Calculated properties

As measured, La2MoO6 (I-42m) has a band gap of 3.65 eV (powder, absorption edge from reflection spectrum).
Task: estimate the HSE06 hybrid DFT result for La₂MoO₆ (space group I-42m, No. 121).
Answer: calculated bandgap 5.18 eV

Task: estimate the r2SCAN+rVV10 result for Ag₂PbHgSeS₃ (space group Cm, No. 8).
Answer: formation energy from the elements -0.16 eV atom⁻¹

Task: estimate the r2SCAN meta-GGA result for MgCdO₂ (space group R-3m, No. 166).
Answer: equilibrium crystal shape (ECS) elongation 1.02, flatness of the crystal's equilibrium form 1, Wulff area ratio A_{hkl}/A_total for the dominant form 100 %, weighted surface energy of the Wulff shape 0.84 J/m², formation energy at a particle size of 5 nm -1.981 eV atom⁻¹ and sphericity (Wulff construction) 0.806

Task: estimate the r2SCAN meta-GGA result for an Agᵢ center in columbite-type MgV₂O₆ (space group Pbcn, No. 60) (remark: with one Mg atom pushed out of its site).
Answer: binding energy of a single interstitial Ag atom -2.66 eV and relaxation volume Ω_rel of an interstitial silver atom 23.4 Å3

Q: What does HSE06 hybrid DFT give for KNaSmNbO5 (space group P4/nmm) (remark: 4f levels left out)?
A: The calculated bandgap is 4.96 eV.

Task: estimate the r2SCAN meta-GGA result for NiZr3N3 (space group P4/mmm).
Answer: formation energy from the elements -1.66 eV atom⁻¹

Task: estimate the r2SCAN+rVV10 result for the (10-10) Sc₂GaTe surface (space group P6₃/mmc, No. 194).
Answer: surface energy σ 0.57 J/m²

Task: estimate the r2SCAN meta-GGA result for Fe₅Sn (space group C2/m, No. 12).
Answer: shear modulus G 76 GPa and Young's modulus 195 GPa